Rb2YF5 (space group Pnma), temperature: 300 by HSE -> lattice thermal conductivity along c at 300 K by the Boltzmann equation in HSE06 0.70 W/(m K)
zircon-type ScPO4, temperature: 300 by HSE -> lattice thermal conductivity along c at 300 K by the Boltzmann equation in HSE06 19.76 W/(m K)
InGa7Se11 (space group P1), temperature: 300 by HSE -> lattice thermal conductivity along c at 300 K by the Boltzmann equation in HSE06 0.98 W/(m K)
Rb3Ca2Mo2O8(AsO4) (space group C2/c), temperature: 300 by HSE -> lattice thermal conductivity along c at 300 K by the Boltzmann equation in HSE06 0.88 W/(m K)
rutile SnO2, temperature: 300 by HSE -> lattice thermal conductivity along c at 300 K by the Boltzmann equation in HSE06 61.11 W/(m K), rise in the lattice thermal conductivity in HSE06 at 300 K with one isotope of each element 5.6 %; vs experimental value: thermal conductivity = 98 W/(m K) (along c, 300 K)
PON (space group I2_12_12_1), temperature: 300 by HSE -> lattice thermal conductivity along c at 300 K by the Boltzmann equation in HSE06 46.83 W/(m K)
KVTeO6 (space group Cc), temperature: 300 by HSE -> lattice thermal conductivity along c at 300 K by the Boltzmann equation in HSE06 1.53 W/(m K)
ScGaO3 (space group I-4m2), temperature: 300 by HSE -> lattice thermal conductivity along c at 300 K by the Boltzmann equation in HSE06 15.22 W/(m K)